Simulation summary

Ca₄RuN₄ (P1̄) / r²SCAN50 / calculated band-gap energy: 3.64 eV
chalcopyrite AgAlSe2 (I-42d) / HSE06 hybrid DFT / calculated band-gap energy: 2.33 eV [experiment: band gap = 2.7 eV (powder, diffuse reflectance)]
CdHgO2 (R-3m) / HSE06 hybrid DFT / calculated band-gap energy: 1.99 eV
HfSnS₂Se₂ (P3̄m1) / PBE0 / calculated band-gap energy: 1.46 eV
In2Ga2AsSb3 (Pmm2) / HSE06 hybrid DFT / calculated band-gap energy: 0.21 eV
MgYSn₂ (P4/mmm), shear strain of +0.75% between the [001] and [110] directions / HISS / calculated band-gap energy: 0.00 eV
Fe₈Ga₂AlZn (P1̄) / DFT-LDA / calculated band-gap energy: 0.00 eV
Ti4PtZn (Cmmm), on the lattice of Hf4PtZn / TM / calculated band-gap energy: 0.00 eV
Pt₂CuGa (Fm3̄m) / LDA (VWN) / calculated band-gap energy: 0.00 eV
PbFCl-type ZrOS / MN15 / calculated band-gap energy: 3.30 eV
Pb₄CdSe₅ (R3̄m) / DFT (PBEsol) / calculated band-gap energy: 0.27 eV
CsNdS₂ (P6₃/mmc), (0001) biaxial strain, ε = -1.5% / PBEsol+SOC / calculated band-gap energy: 0.00 eV
Mg₂SeTe (R3̄m), under biaxial strain of -2.4% in the (0001) plane, other dimensions fixed / TASK / calculated band-gap energy: 2.31 eV
quaternary Heusler MnCoNiSn / HSE06 hybrid DFT / calculated band-gap energy: 0.00 eV
Au₄SnSiBi₄ (Pm), under biaxial strain of +1.5% in the (001) plane, other dimensions fixed / OFR2 / calculated band-gap energy: 0.00 eV
Ti₄CN₃ (R3̄m) / HSE06 hybrid DFT / calculated band-gap energy: 0.00 eV
PbSn₄Te₅ (R3̄m) / LAK / calculated band-gap energy: 0.34 eV
ferroelectric LiTaO3 (R3c), +1.5% uniaxial strain along [0001] / DD-PBE0 / calculated band-gap energy: 5.77 eV [experiment: unstrained LiTaO3 (R3c): band gap = 4.7 eV]
BaSr₂Zn₃O₆ (C2), pressure: 4.5 GPa / r2SCAN meta-GGA / calculated band-gap energy: 2.92 eV
Sn₃SSe₅ (P3m1) / optB88-vdW / calculated band-gap energy: 0.44 eV [experiment: Sn3SSe5 (alloy, P-3m1): optical gap = 1.41 eV (300 K, piezoreflectance)]
CsNaS (P4/nmm) / DFT (PBEsol) / calculated band-gap energy: 2.52 eV
SrPd₂In (P6₃/mmc), ε = +1% along [112̄0], all other strain components zero / HSEsol / calculated band-gap energy: 0.00 eV
CH₅NO₂ (Pc), pressure: 3 GPa / HSE06+D3(BJ) / calculated band-gap energy: 6.17 eV
Li₂CaMgBr₅Cl (P1) / DFT (PBEsol) / calculated band-gap energy: 4.45 eV